DFT results

At the PBEsol level, CrIr2 (space group C2/m) shows a net magnetic moment of 0.00 μB per atom.
According to HSE12s, CaScS$_2$ (space group P4/mmm) (on the lattice of CaYS2) has a calculated band gap of 0.00 eV.
According to PBEsol, AlZn (space group I41/amd) has a resistivity times mean free path, ρλ (in the basal plane) of 5.789 10⁻¹⁶ Ω m² and a resistivity times mean free path, ρλ (along c) of 6.499 10⁻¹⁶ Ω m².
At the r2SCANh level, Nd2W2O9 (space group P-1) shows a largest spin moment on one atom of 2.934 μB.
At the r2SCAN level, MgLaScZrO (space group Pmmm) shows a density of 5.044 g/cm³, a mean distance to the nearest neighbour of 2.493 Å, a mean distance from Sc to its 2 nearest neighbours of 2.199 Å and a mean distance from La to its 2 nearest neighbours of 2.529 Å.
At the N12 level, Ga$_2$AlNP$_2$ (space group Imm2) (-1% biaxial strain in the (001) plane) shows an energy relative to the unstrained cell of 1.828 meV/atom and a mean in-plane stress, positive in tension of -1.759 GPa.
According to rVV10, WSTe (space group Pm) has a highest zone-centre vibration of the computed cell of 375.6 cm⁻¹.
According to vdW-DF-cx, Ti3MoSi2 (space group P-3m1) has a volume of 14.6 Å³ per atom.
At the optPBE-vdW level, AuAgSn$_4$ (space group P2/m) shows a formation energy of -0.02 eV per atom.
In experiments on unstrained CuGeO3 (Pmma), the volume is 11.98 Å³/atom (diffraction). According to CHGNet 0.3.0+D3(BJ) (machine-learned potential), orthorhombic copper germanate (-1% uniaxial strain along [010]) (remark: not the ground state) has a volume of 11.8 Å³ per atom.
According to GFN1-xTB (tight binding), TiSi$_3$C$_4$ (space group P3m1) has a hole mass (harmonic mean over directions) of 1.247 m_e, a shear modulus (Hill average) of 91.35 GPa, a Young's modulus (Hill average) of 236.1 GPa, an elastic constant C11 of 359.2 GPa and an elastic constant C12 of 130.7 GPa.
At the PBEsol level, IrGaGe (space group F$\bar{4}$3m) shows an elastic constant C44 of 21.23 GPa, a Poisson's ratio (Hill average) of 0.439, a longitudinal speed of sound in a polycrystal of 4.002 km/s, a transverse speed of sound in a polycrystal of 1.317 km/s and an elastic Debye temperature of 173.5 K.
At the rVV10 level, aluminum sulfide (space group C2/m) (-1% biaxial strain in the (001) plane) shows an energy relative to the unstrained cell of 1.741 meV/atom and a mean in-plane stress, positive in tension of -1.247 GPa.
According to r2SCAN, GaAl$_3$B$_2$Sb$_6$ (space group P3m1) has a density of 4.895 g/cm³, a mean distance to the nearest neighbour of 2.482 Å, a lattice constant a of 4.151 Å, a lattice constant c of 20.52 Å and a mean distance from the Sb site to its first shell of neighbours of 2.548 Å.
At the r2SCAN level, CsNaCdS$_2$ (space group I$\bar{4}$m2) (remark: without LO-TO splitting) shows a highest zone-center phonon frequency of 292 cm⁻¹.
According to rSCAN, rubidium auride (space group Fm$\bar{3}$m) has a calculated band gap of 2.64 eV.
According to r2SCAN, Mg2IrAl3 (space group R-3m) has a calculated band gap of 0.00 eV.
According to PBEsol, WFe5 (space group P-62m) has a formation energy of 0.02 eV per atom.
At the PBEsol level, Pd$_2$HgCu$_3$ (space group P4/mmm) shows a density of states within about 0.2 eV of the Fermi level of 0.285 states/eV per atom, an elastic constant C11 of 160.2 GPa, an elastic constant C12 of 167.5 GPa, an elastic constant C13 of 139.9 GPa, an elastic constant C33 of 216.7 GPa and an elastic constant C44 of 76.97 GPa.
At the HSE12 level, PtAu$_5$ (space group C2/m) (at 12 GPa) shows a calculated band gap of 0.00 eV.
According to EAM (force field), MgZr$_3$Ti$_2$ (space group P4/mmm) has a volume of 20.9 Å³ per atom.
According to PBEsol, Pt$_3$Au$_6$Zn$_2$Hg (space group Cmm2) has a longitudinal speed of sound in a polycrystal of 3.501 km/s, a transverse speed of sound in a polycrystal of 1.395 km/s and an elastic Debye temperature of 186.1 K.
As measured, Ga2S3 (monoclinic, Cc) at ambient pressure has a band gap of 3.05 eV (single crystal, 300 K, thermoreflectance). According to LDA, alpha′-gallium(III) sulfide (space group Cc) (at 8 GPa) has a calculated smallest direct gap of 1.926 eV.
According to SevenNet-0 (machine-learned potential), Rb$_2$CdF$_4$ (space group I4/mmm) (+1.6% biaxial strain in the (001) plane, other dimensions held) has an energy relative to the unstrained cell of 2.446 meV/atom and a mean in-plane stress, positive in tension of 1.165 GPa.
At the HSE06 level, zinc-blende Sn$_{0.5}$Ge$_{0.5}$ (+3% biaxial strain in the (001) plane) shows an energy relative to the unstrained cell of 14.57 meV/atom and a mean in-plane stress, positive in tension of 2.632 GPa.
According to HISS, In$_4$GaPAs$_4$ (space group Imm2) (-1.6% uniaxial strain along [010]) has a volume of 26.0 Å³ per atom.
According to r2SCAN, BaPt$_2$Sn$_2$ (space group I4/mmm) has a lowest optical phonon at the zone centre (negative if imaginary) of -50.28 cm⁻¹.
According to PBEsol, Hf$_3$TaO (space group Pm$\bar{3}$m) (+4.5% uniaxial strain along [110]) has a lowest optical phonon at the zone centre (negative if imaginary) of 99.71 cm⁻¹.
At the HSEsol level, Sc3GaN4 (space group C2/m) shows a calculated band gap of 1.58 eV.
In experiments on NaBiS2 (alloy, Fm-3m), the band gap is 1.4 eV (nanostructure, optical absorption). According to HSE06, sodium bismuth sulfide (space group R$\bar{3}$m) (on the lattice of NaDyS2) has a calculated band gap of 2.18 eV.
According to r2SCAN, Cs2KOI (space group P4/mmm) has a formation energy of -1.44 eV per atom.
According to LDA, AgZnInTe$_2$Se (space group P1) (remark: doubtful: it includes the strain energy of another functional's geometry) has a formation energy of -0.29 eV per atom.